* LiAlS₂ in I4̄2d: PBE Debye temperature from elastic constants 407.7 K
* Ti in Fm-3m, (001) surface, 10.3 Å film: r2SCAN calculated E_g 0.00 eV [measured: bulk Ti (P63/mmc): band gap 0 eV (a metal, no gap)]
* SnO in Pnma, sheet, 1 layer: LDA valence band maximum below the vacuum level 5.64 eV [measured: SnO (P4/nmm): ionisation energy 4.65 eV (film, p-type, measured in air, photoelectron spectroscopy in air)]
* Hg₂SO₄ in P2/c: PBEsol (remark: doubtful: it includes the strain energy of another functional's geometry) ΔH_f -1.02 eV per atom [measured: formation enthalpy -743.1 kJ/mol (monoclinic, 298 K)]
* MgZnSe₂ in P3m1: HSE06@PBE calculated E_g 2.49 eV
* TlInN₂ in P3m1, neutral Tl-on-In antisite (Tl_In) (site 2 of 2), 32-atom supercell: PBEsol average outward displacement of the defect's nearest neighbors 0.072 angstrom, displacement d_max of the most displaced host atom 0.087 angstrom
* InGaAlAs₃ in P3m1, (112̄0)-oriented surface, 8.3 Å slab: HSE06 calculated E_g 1.83 eV
* GaAlSb₂ in R3m, (112̄0)-oriented surface, 8.7 Å slab: PBEsol average nearest-neighbor distance 2.644 angstrom, vertical distance between the film's topmost and bottommost nuclei 7.156 angstrom, min. internuclear distance 2.628 angstrom
* Ge: PET-OMAD-S (machine-learned potential) arithmetic mean of the Voigt and Reuss shear moduli 39.38 GPa, Hill-averaged Young's modulus 98.09 GPa, C11 102.0 GPa, C12 45.33 GPa, C44 49.06 GPa, Voigt-Reuss-Hill Poisson ratio ν_VRH 0.245 [measured: shear modulus 52 GPa (300 K, sqrt(C44(C11-C12)/2) from single-crystal constants), Young's modulus 138 GPa, C11 124 GPa (diamond, 298 K, ultrasound), C12 48.3 GPa (single crystal, 298 K), C44 67 GPa (diamond, single crystal), Poisson's ratio 0.28]
* SnSiO₄ in I4₁/amd: PET-MAD-S 1.6 (machine-learned potential) mean atomic volume 10.6 Å^3/atom
* Ni₃Sn₂ in Pnma: PBEsol mean atomic volume 14.7 Å^3/atom
* NaCl-type SnSb: PBE (remark: doubtful) DOS within ~0.2 eV of E_F 0.433 states/eV per atom
* Ta3CoW2Mo3 in R3: MACE-MPA-0 (machine-learned potential) ΔH_f 0.01 eV per atom
* BaCuO₂ in Cmcm: r2SCAN a 3.958 angstrom, b-axis lattice constant 16.50 angstrom, unit cell dimension c 4.036 angstrom
* Si: CHGNet 0.3.0 (machine-learned potential) mean atomic volume 20.4 Å^3/atom [measured: volume 20.02 Å³/atom (298 K, diffraction)]
* PdNiSi₂ in Pmn2₁, (100)-oriented surface, 8.5 Å slab: PET-OMat-S (machine-learned potential) surface energy σ 1.36 J m-2